First-principles data

Calculations on the (10-10) surface of Ni3Au2CuSn6 (P-3m1) (3.5 Å film) with GGA-PBEsol yield a calculated band-gap energy of 0.00 eV.
Calculations on tetragonal GdTe2 (gadolinium ditelluride) (P4/nmm) with HISS yield a calculated band-gap energy of 0.00 eV.
With GW (G0W0@r2SCAN), we obtain for monoclinic Hf11TiN16 (Pm) a calculated band-gap energy of 1.73 eV.
Calculations on the orthorhombic Ga2GeO5 (001) surface (Cmcm) (14.4 Å film) with HISS yield a calculated band-gap energy of 5.30 eV.
With r²SCAN, we obtain for the hexagonal LaIrSb (10-10) surface (P-62m) (6.5 Å film) a calculated band-gap energy of 0.00 eV.
With r²SCAN, we obtain for tetragonal Hg2Zn3S4Se (I-4m2) a calculated band-gap energy of 1.03 eV.
Calculations on the cubic MgZrNi2 (110) surface (Fm-3m) (6.6 Å film) with LDA yield a calculated band-gap energy of 0.00 eV.
With HSE, we obtain for the (110) facet of cubic MoO2 (molybdenum(IV) oxide) (Fm-3m) (8.7 Å film) a calculated band-gap energy of 1.98 eV.
With HSE, we obtain for the (110) surface of Sr5AgZn4 (P4/mmm) (8.1 Å film) a calculated band-gap energy of 0.00 eV.
Calculations on tetragonal SnZnHg2S4 (P-42m) with HSE yield a calculated band-gap energy of 0.77 eV.
Calculations on the monoclinic Ru3Co3Ni2Al4 (100) surface (P2/m) (12.1 Å film) with GGA-PBEsol yield a calculated band-gap energy of 0.00 eV.
Calculations on rhombohedral NaCd4P3 (R-3m) with sX-LDA yield a calculated band-gap energy of 0.33 eV. As measured, NaCd4P3 (R-3m) has a band gap of 1.0 eV (nanostructure, diffuse reflectance).
Calculations on orthorhombic NiCuAl (Cmcm) with HSE12s yield a calculated band-gap energy of 0.00 eV.
Calculations on a (11-20) film of PbSnTe2 (about 9 Å thick ({110} on the underlying cubic axes), with Se for the outermost Te) with HISS yield a calculated band-gap energy of 1.18 eV.
Calculations on cubic AuNiSb (F-43m) with HSE yield a calculated band-gap energy of 0.00 eV.
With DD-r2SCANH+SOC, we obtain for monoclinic W4Te5S3 (Cm) a calculated band-gap energy of 1.03 eV.
Calculations on the (110) surface of MgLaNiAl (Cmc21) (11.9 Å film) with HISS+SOC yield a calculated band-gap energy of 0.00 eV.
Calculations on the tetragonal TlHF2 (100) surface (I4/mcm) (8.8 Å film) with r²SCAN yield a calculated band-gap energy of 4.16 eV.
Calculations on the tetragonal ZrAu (101) surface (P4/nmm) (12.2 Å film) with HSE yield a calculated band-gap energy of 0.00 eV.
With GGA-PBEsol, we obtain for a (001) film of TaMo (about 11 Å thick ({110} on the underlying cubic axes), with W for the outermost Ta) a calculated band-gap energy of 0.00 eV.
With HSE, we obtain for the tetragonal HfZrAg (100) surface (P4/nmm) (6.2 Å film) a calculated band-gap energy of 0.00 eV.
Calculations on monoclinic Ti2ZrMoSeS7 (Cm) with HSE yield a calculated band-gap energy of 0.00 eV.
With HISS, we obtain for the trigonal Sn3Ge4C (11-20) surface (P3m1) (10.1 Å film) a calculated band-gap energy of 0.00 eV.
With GGA-PBEsol, we obtain for the tetragonal Ta2WAl (110) surface (P4/mmm) (9.4 Å film) a calculated band-gap energy of 0.00 eV.